Calculations on a sheet of Zn3Pb2SiCl18 with PBEsol yield an ionization energy of 7.66 eV.
With PBE+D3, we obtain for monoclinic potassium hydrosulfide [P2_1/m, No. 11] (remark: doubtful: it includes the strain energy of another functional's geometry) an enthalpy of formation of -0.87 eV atom⁻¹. In the lab, KHS (R-3m) shows a formation enthalpy of -63.2 kcal/mol (298 K).
With HSEsol, we obtain for the (11-20) surface of SnSi5 [P3m1] (7.9 Å film, hydrogen-capped) an ionization energy of 5.12 eV.
Calculations on hexagonal Sn5Ba [P6/mmm, No. 191] with PBEsol yield a unit-cell edge length a of 5.345 Å and a lattice parameter c of 7.062 Å. In experiments on Sn5Ba (P6/mmm), a = 5.368, c = 7.097 Å (hexagonal, AlB2-derived variant, 300 K, powder x-ray diffraction with Si internal standard).
Calculations on a neutral Si vacancy (site 3 of 5) in tetragonal PbGeSi14 [P-42m, No. 111] (32-atom cell) with PBEsol yield an average outward relaxation of the first-neighbor shell around the defect of -0.329 Å and a maximum atomic displacement in the host lattice of 0.562 Å.
Calculations on wolframite InTaO4 [P2/c] with PBEsol yield a volume per atom of 12.1 Å3/atom. As measured, it has a volume of 11.98 Å³/atom (diffraction).
Calculations on a S substitutional on C (site 4 of 4) in hexagonal Mo2TaC3 [P-6m2, No. 187] (4.17% S) with PBE yield a unit-cell edge length a of 2.970 Å, a lattice parameter c of 17.22 Å, a ⟨dNN⟩ (dopant site, 6-fold coordination) of 2.371 Å and a volume change per atom of 1.488 %.
Calculations on the (11-20) face of trigonal ordered Hg0.5Zn0.5Se [P3m1, No. 156] (8.3 Å film) with PBE (remark: doubtful: it includes the strain energy of another functional's geometry) yield an E_surf of 0.11 J/m2.
With PET-OMAD-S (machine-learned potential), we obtain for a neutral Hf-on-Ti antisite in HfZr2TiN4 [P4/mmm] (32-atom cell, from the pure elements) an E_f of -0.25 eV.
With RPBE, we obtain for a (100)-oriented film of CoIrGeSi (about 14 Å thick (on the ordered crystal's own axes), with Ta for the outermost Ge) an electronic DOS in a window of about ±0.2 eV centered on the Fermi energy of 0.457 states/eV per atom.
Calculations on orthorhombic ordered Mg0.25Cd0.75O [Cmc2_1, No. 36] with r2SCAN yield a volume per atom of 15.1 Å3/atom.
Calculations on monoclinic ordered Sn0.5Si2.5N4 [Pm, No. 6] with r2SCAN yield a mean separation ⟨d⟩ between silicon and its 4 closest neighbors of 1.752 Å.
Calculations on a neutral Te vacancy (next to 1 Bi and 2 Sb) in a sheet of Bi3SbSe2Te4 (20-atom cell) with PBE (remark: doubtful) yield a conduction band minimum below the vacuum level of 4.75 eV.
Calculations on the (110) face of chalcopyrite cadmium germanium arsenide (6.3 Å film) with PBEsol+D3(BJ) yield an ionization energy of 5.12 eV.
With PBEsol, we obtain for tetragonal Pt3Co2Fe [P4/mmm, No. 123] a magnetic moment of 1.26 Bohr magnetons per atom.
Calculations on the (001) face of rock-salt aluminum nitride (8.1 Å film) with PBE yield an ionization energy of 4.85 eV. Measurements on AlN (P63mc) find an ionisation energy of 9.5 eV (air-exposed epitaxial film, unchanged after sputter and anneal, synchrotron ARUPS).